{"compound": "CaCuSi2", "space_group": "P6_3/mmc", "method": "r2SCAN", "volume [Å³/atom]": 18.3}
{"compound": "germanium", "space_group": "Pbam", "experiment": "Ge (Fd-3m): volume = 22.64 Å³/atom (298 K, diffraction)", "method": "r2SCAN+rVV10", "volume [Å³/atom]": 23.5}
{"compound": "Al2TeSe4", "space_group": "I4/m", "system": "at a pressure of 0.5 GPa", "method": "PBEsol", "volume [Å³/atom]": 24.6}
{"compound": "CsRbLi2Te2", "space_group": "P4mm", "method": "r2SCAN", "volume [Å³/atom]": 34.3}
{"compound": "Ta2WRu", "space_group": "Fm-3m", "method": "r2SCAN", "volume [Å³/atom]": 16.2}
{"compound": "V4Pd", "space_group": "Fmmm", "method": "PBEsol", "volume [Å³/atom]": 13.3}
{"compound": "Zr4C2SbP", "space_group": "P-6m2", "method": "r2SCAN+rVV10", "volume [Å³/atom]": 16.8}
{"compound": "Ge5Si3", "space_group": "P-43m", "method": "SOGGA", "volume [Å³/atom]": 21.4}
{"compound": "tungsten mononitride", "space_group": "Cm", "experiment": "WN (P-6m2): volume = 10.23 Å³/atom (diffraction)", "method": "AM05", "volume [Å³/atom]": 10.7}
{"compound": "trinickel silicide", "space_group": "I4/mmm", "method": "AM05", "volume [Å³/atom]": 10.4}
{"compound": "Pt6CuSb", "space_group": "Fm-3m", "method": "r2SCAN", "volume [Å³/atom]": 15.5}
{"compound": "LaScPt2Zn", "space_group": "I-4m2", "system": "-3% (001) biaxial strain", "method": "r2SCAN", "volume [Å³/atom]": 20.3}
{"compound": "YTeF", "space_group": "P63mc", "method": "PET-MAD-S 1.6 (machine-learned potential)", "volume [Å³/atom]": 24.3}
{"compound": "cubic zinc dioxide", "system": "+2% (001) biaxial strain", "method": "AM05", "volume [Å³/atom]": 9.9}
{"compound": "AlIn3AsSb3", "space_group": "Pmm2", "method": "LDA", "volume [Å³/atom]": 30.3}
{"compound": "ScIn3N4", "space_group": "P-43m", "method": "PBEsol", "volume [Å³/atom]": 15.2}